DFT results

compound, symmetry, lab value, functional, remark, result
Sr3Mn2O6, I4/mmm, -, r²SCAN+U, -, stiffness coefficient c11 254 GPa; stiffness coefficient c12 105 GPa; stiffness coefficient c13 62.7 GPa; stiffness coefficient c33 200 GPa; stiffness coefficient c44 68.3 GPa; stiffness coefficient c66 105 GPa
La2Ni2Te, P-6m2, -, r²SCAN+rVV10, -, spectral reflectance R(λ) at 450 nm 44 %; spectral reflectance R(λ) at 550 nm 44 %; spectral reflectance R(λ) at 633 nm 44 %; spectral reflectance R(λ) at 650 nm 44 %
Zn(NH3)2Se4, P2_1, -, r²SCAN+rVV10, -, conduction-band effective mass 0.60 mₑ
LiNO3·3H2O, Cmcm, -, r²SCAN+rVV10, -, average partial charge on lithium by Bader partitioning 0.91 e; average partial charge on nitrogen by Bader partitioning 0.90 e; average partial charge on hydrogen by Bader partitioning 0.63 e; average partial charge on oxygen by Bader partitioning -0.93 e
Ba2Pt4Sb3As, P-4m2, -, r2SCAN, -, per-atom electron population of the occupied Ba(5p) states 6.0; Ba 5p-band center vs. EF (occupied states) -13.40 eV; per-atom electron population of the occupied Pt(5d) states 9.1; Pt 5d-band center vs. EF (occupied states) -3.36 eV; per-atom electron population of the occupied Sb(5s) states 1.7; Sb 5s-band center vs. EF (occupied states) -9.83 eV
BaSr2F7, C2/m, -, r2SCAN, -, me* (DOS) 8.6 mₑ; conduction band effective density of states Nc at 300 K 6.3e+20 per cm³; hole effective mass 8.6 mₑ; valence band DOS mass 4.1 mₑ; effective DOS Nv (T = 300 K) 2.1e+20 per cm³; valence-band separation Ev1 − Ev2 within the VBM spin channel 0.14 eV
Hf2TiPd4P4, Pm, -, HSE06, -, calculated E_gap with SO coupling 0.00 eV
Pu(TeO3)2, P2_1/c, -, r²SCAN+U, -, magnetic polarization J 0.34 T
Ba4Bi3ScO12, Im-3m, -, r2SCAN, -, interband contribution to ε2 at 0.5 eV 2.5; interband contribution to ε2 at 0.75 eV 0.99; interband contribution to ε2 at 1 eV 0.55; interband contribution to ε2 at 1.25 eV 0.53; interband contribution to ε2 at 1.5 eV 0.79; interband contribution to ε2 at 2 eV 2.2
Ba2CaBi2CuF14, C2/c, -, r²SCAN shifted to the HSE06 gap, -, refractive index at 589 nm at 38° to the c axis 1.57; real part of the refractive index for E ∥ b at 589 nm 1.57; index of refraction at 589 nm along a principal axis tilted 37° from a 1.58
beta-NaFeO2-type magnesium tin nitride, -, -, r²SCAN + SOC, -, spin-splitting energy ΔE (VB) 2 meV; valence-band spin-splitting coefficient α 0.05 eV Å; conduction-electron spin splitting 0.00 meV
PtGe4, P4/nbm, -, r2SCAN, -, shortest Pt–Ge bond length 2.60 Å
AgMgGe2O6, C2/c, -, r2SCAN, -, conduction-band effective mass 12.00 mₑ
Mg4Zn, I4/m, -, r2SCAN, -, spectral reflectance R(λ) at 450 nm 90 %; spectral reflectance R(λ) at 550 nm 90 %; spectral reflectance R(λ) at 633 nm 90 %; spectral reflectance R(λ) at 650 nm 90 %
chromium monogermanide, Amm2, "CrGe (P213): Debye temperature = 480 K (single crystal, calorimetric, T^3 term of the specific heat below 10 K)", r2SCAN, "metallic, and in good metals electrons carry most of the heat", ratio of bulk modulus to shear modulus 1.15; longitudinal speed of sound 5.28 km/s; transverse wave speed cT 3.35 km/s; average speed of sound 3.68 km/s; Debye temperature 434 K; lower limit of lattice thermal conductivity 1.0 W m⁻¹ K⁻¹
Zr6AuIn, P4/mmm, -, r2SCAN, -, interband contribution to ε2 at 3 eV 11; interband contribution to ε2 at 5 eV 6.1